When monoclinic SnGeSSe₃ in Pm is calculated with PET-MAD-S 1.6+D3(BJ) (machine-learned potential), the isotropic shear modulus μ (Hill approximation) is 17.72 GPa and the Young's modulus E in the Hill approximation is 46.13 GPa.

We ran PET-OMAD-S (machine-learned potential) on a sheet of Re2VS4Se2 (+2% biaxial strain in its plane) and found that its total energy per atom referenced to zero strain is 8.227 meV atom⁻¹ and its mean normal membrane stress (tension positive) is 2.186 N/m.

When rhombohedral PbAl₂ZrO₆ in R32 is calculated with r²SCAN (remark: doubtful), the m_e* is 1.31 m_0.

When FeBO3 (R-3c) is measured, the volume is 8.95 Å³/atom (diffraction). We ran PBE on calcite-type FeBO3 in R-3c and found that its atomic volume is 9.2 Å3/atom.

When cubic barium titanate in Pm3̄m (under biaxial strain of -2.4% in the (001) plane, other dimensions fixed) is calculated with PBEsol, the mean nearest-neighbour (NN) spacing is 2.108 Å, the shortest bond length from Ba to its first coordination sphere is 2.741 Å and the maximum first-shell Ba–neighbour separation r_max is 2.775 Å.

We ran WC on ZrTaGe2 in Immm and found that its mean density of states in a window of roughly ±0.2 eV centred on E_F is 0.458 states/eV per atom and its Fermi velocity averaged over the Fermi surface is 5.921 10⁵ m/s.

We ran MS2 on tetragonal Sn₃Si in P4̄m2 (+0.8% uniaxial strain parallel to [110]) and found that its total energy per atom referenced to zero strain is 0.349 meV atom⁻¹ and its longitudinal stress in uniaxial tension (+) or compression (−) is 0.453 GPa.

We ran PBEsol on trigonal ScLuO₃ in P3m1 (under 10 GPa) (remark: without LO-TO splitting) and found that its top zone-centre optical mode is 584 cm^-1.

We ran PBE on rh-indium oxide (ε_biax = +2% in the (0001) plane) and found that its frequency of the lowest Γ-point optical mode (negative values denote imaginary frequencies) is 114.5 cm^-1.

When trigonal Si₂GeSn in P3m1 (ε_biax = -1% in the (0001) plane) is calculated with GFN1-xTB (tight binding), the frequency of the lowest Γ-point optical mode (negative values denote imaginary frequencies) is 36.57 cm^-1.

We ran RPBE on cubic nickel (Ni) in Im3̄m (remark: doubtful: it includes the strain energy of another functional's geometry) and found that its structural energy difference ΔE relative to the fcc phase is 96.13 meV atom⁻¹.

When monoclinic Mg₃In₃Si₂ in Pm (under biaxial strain of -3.6% in the (001) plane, other dimensions fixed) is calculated with PBE, the mean nearest-neighbour (NN) spacing is 2.707 Å, the shortest bond length from In to its first coordination sphere is 2.656 Å and the maximum first-shell In–neighbour separation r_max is 3.635 Å.

Experiment gives unstrained Fe3C (cementite, Pnma) a saturation moment per atom of 1.2 μB (291 K, average per Fe atom at 18 C). When orthorhombic iron carbide (Fe₃C) in Pnma (ε_biax = -1.6% in the (001) plane) is calculated with PBEsol, the magnetization M is 1.21 Bohr magnetons per atom.

We ran PBE on SrLaGaO4 in I4mm (+2% uniaxial strain along [110]) and found that its hole conductivity effective mass (directional harmonic mean) is 2.318 m_0.

We ran MACE-MPA-0 (machine-learned potential) on MnP-type platinum silicide (uniaxially strained by +2% along [010], zero transverse strain) and found that its total energy per atom referenced to zero strain is 4.553 meV atom⁻¹ and its longitudinal stress in uniaxial tension (+) or compression (−) is 4.641 GPa.

We ran PBEsol on MoAg in P4/mmm (+2.4% biaxial strain in the (001) plane) and found that its mean density of states in a window of roughly ±0.2 eV centred on E_F is 0.764 states/eV per atom, its Fermi velocity averaged over the Fermi surface is 5.663 10⁵ m/s and its mean in-plane stress σ_∥ (positive = tensile) is 7.307 GPa.

We ran PET-MAD-S 1.6 (machine-learned potential) on monoclinic Al₄SeS₃ in Pm (remark: without LO-TO splitting) and found that its top zone-centre optical mode is 472 cm^-1.

We ran PBE on trigonal TiSi₃C₄ in P3m1 and found that its frequency of the lowest Γ-point optical mode (negative values denote imaginary frequencies) is 111.2 cm^-1.

We ran PBEsol on monoclinic Pb₂ZrSnO₆ in Cm (ε_biax = +1.2% in the (001) plane) and found that its atomic volume is 14.3 Å3/atom.

When ScMn4Al8 in I4/mmm (+1.5% uniaxial strain along [100]) is calculated with r²SCAN, the mean density of states in a window of roughly ±0.4 eV centred on E_F is 0.563 states/eV per atom.

Experiment gives unstrained LaCuOS (P4/nmm) a volume of 17.00 Å³/atom (diffraction). When tetragonal lanthanum copper oxysulfide (LaCuOS) in P4/nmm (ε_biax = +1% in the (110) plane) is calculated with PET-OMat-S (machine-learned potential), the atomic volume is 17.2 Å3/atom.

When orthorhombic TaVWN₃ in Amm2 (-1.2% uniaxial strain parallel to [001]) is calculated with PBEsol, the atomic volume is 9.7 Å3/atom.

We ran PBEsol on a freestanding sheet of NbSSe and found that its cell parameter a is 3.362 Å, its mean nearest-neighbour (NN) spacing is 2.500 Å, its thickness between the outermost atoms is 3.221 Å, its shortest bond length from S to its first coordination sphere is 2.451 Å and its maximum first-shell S–neighbour separation r_max is 2.451 Å.

We ran rev-vdW-DF2 on tetragonal MnFeSe₂ in P4̄m2 and found that its magnetization M is 0.76 Bohr magnetons per atom.

We ran SevenNet-0 (machine-learned potential) on TiTaO4 in I-4m2 (+3% uniaxial strain along [100]) and found that its atomic volume is 12.6 Å3/atom.

When orthorhombic Ni₃Pd in Pmm2 is calculated with r²SCAN, the mean density of states in a window of roughly ±0.2 eV centred on E_F is 1.603 states/eV per atom, the Fermi velocity averaged over the Fermi surface is 2.057 10⁵ m/s, the spin polarization near E_F is -83.19 % and the maximum spin magnetic moment on a single atom is 0.849 Bohr magnetons.

When LiBr (Fm-3m) is measured, the band gap is 7.6 eV (rock salt, mostly low-temperature values). When rock-salt LiBr in Fm-3m is calculated with GW (G0W0 from LDA), the calculated band gap E_g is 7.22 eV.

When orthorhombic PdNiGe₂ in Pmc2₁ is calculated with r²SCAN, the mean density of states in a window of roughly ±0.2 eV centred on E_F is 0.240 states/eV per atom.

We ran r²SCAN on monoclinic Ti₂NbVN₄ in C2/m (ε_biax = -0.8% in the (100) plane) and found that its mean density of states in a window of roughly ±0.2 eV centred on E_F is 0.449 states/eV per atom, its total energy per atom referenced to zero strain is 2.097 meV atom⁻¹ and its mean in-plane stress σ_∥ (positive = tensile) is -4.253 GPa.

We ran r²SCAN on vanadium dioxide(R) and found that its elastic constant C44 is 131.7 GPa, its maximum spin magnetic moment on a single atom is 0.889 Bohr magnetons and its ν (Hill average) is 0.283.

When tetragonal PbSnO₂ in P4/nmm (ε_biax = -1.6% in the (001) plane) is calculated with PBE+D3(BJ), the total energy per atom referenced to zero strain is 4.552 meV atom⁻¹ and the mean in-plane stress σ_∥ (positive = tensile) is -2.309 GPa.

We ran PBE+U on triclinic Na₂Co₂SO₆ in P1̄ and found that its maximum spin magnetic moment on a single atom is 2.670 Bohr magnetons.